Task: estimate the DFT (LDA) result for CrWN2 [Pmm2].
Answer: cell volume per atom 9 Å³ per atom

Task: estimate the DFT-PBEsol result for MgZnGeS₄ [I4̄].
Answer: cell volume per atom 21 Å³ per atom

Q: What does HISS give for HgZn2SeTe2 [Imm2] (+0.5% uniaxial strain along [010])?
A: The cell volume per atom is 29 Å³ per atom.

Q: What does mBEEF give for Sc2RuIn [P4/mmm]?
A: The cell volume per atom is 19 Å³ per atom.
Measurements on Sc2RuIn (P4/mmm) find a volume of 19.23 Å³/atom (293 K, diffraction).

Q: What does PET-MAD-S 1.6 (machine-learned potential) give for SrV₂PdS₈ [P3̄]?
A: The cell volume per atom is 22 Å³ per atom.

Q: What does DFT-PBEsol give for L21 Ni₂CuSb?
A: The cell volume per atom is 13 Å³ per atom.

Task: estimate the DFT-PBEsol result for RhPt₄Au₄ [I4/mmm].
Answer: cell volume per atom 16 Å³ per atom

Q: What does DFT (LDA) give for NbVRu₂ [P4/mmm]?
A: The cell volume per atom is 14 Å³ per atom.

Q: What does r²SCAN+rVV10 give for BaCrF₆ [R3̄m] (-0.5% biaxial strain in the (0001) plane)?
A: The cell volume per atom is 13 Å³ per atom.
In the lab, unstrained BaCrF6 (R-3m) shows a volume of 13.83 Å³/atom (diffraction).

Q: What does r²SCAN+rVV10+SOC give for LaCu₂Ge₂ [I4/mmm]?
A: The cell volume per atom is 18 Å³ per atom.

Q: What does optB88-vdW give for CaAg [Cmcm]?
A: The cell volume per atom is 26 Å³ per atom.
As measured, it has a volume of 27.05 Å³/atom (diffraction).

Task: estimate the DFT-PBEsol result for Ca₂CuN₂ [C2/m].
Answer: cell volume per atom 15 Å³ per atom

Task: estimate the DFT (LDA) result for Cd₄LaY [F4̄3m].
Answer: cell volume per atom 23 Å³ per atom

Task: estimate the PET-MAD-S 1.6 (machine-learned potential) result for FrLi₃S₂ [P3̄m1] (-1% biaxial strain in the (10-10) plane).
Answer: cell volume per atom 33 Å³ per atom

Q: What does DFT-PBEsol give for 3C-SiC [F4̄3m] (+1% biaxial strain in the (110) plane)?
A: The cell volume per atom is 11 Å³ per atom.
Experiment gives unstrained SiC (F-43m) a volume of 10.35 Å³/atom (diffraction).

Task: estimate the rVV10 result for BiAlO₃ [R3̄].
Answer: cell volume per atom 14 Å³ per atom

Q: What does HSE03 give for NbVO5 [Ama2]?
A: The cell volume per atom is 20 Å³ per atom.

Task: estimate the DFT-PBEsol result for TaCo₂Cu [P4/mmm].
Answer: cell volume per atom 12 Å³ per atom

Task: estimate the DFT-r2SCAN result for SrCoO6I [P312].
Answer: cell volume per atom 13 Å³ per atom

Q: What does GFN1-xTB (tight binding) give for ordered Sn₀.₂₅Si₀.₇₅ [Cm]?
A: The cell volume per atom is 24 Å³ per atom.

Task: estimate the MACE-MPA-0 (machine-learned potential) result for VRuPtAu [Pmmm].
Answer: cell volume per atom 15 Å³ per atom

Q: What does SevenNet-0 (machine-learned potential) give for Ti₅SiMo₂Ru₄ [I4/mmm]?
A: The cell volume per atom is 15 Å³ per atom.

Q: What does DFT-PBEsol give for Cs₃AsS₃ [R3m]?
A: The cell volume per atom is 34 Å³ per atom.

Task: estimate the SevenNet-l3i5 (machine-learned potential) result for TlInZnSiTe₄ [I222] (+1% uniaxial strain along [100]).
Answer: cell volume per atom 32 Å³ per atom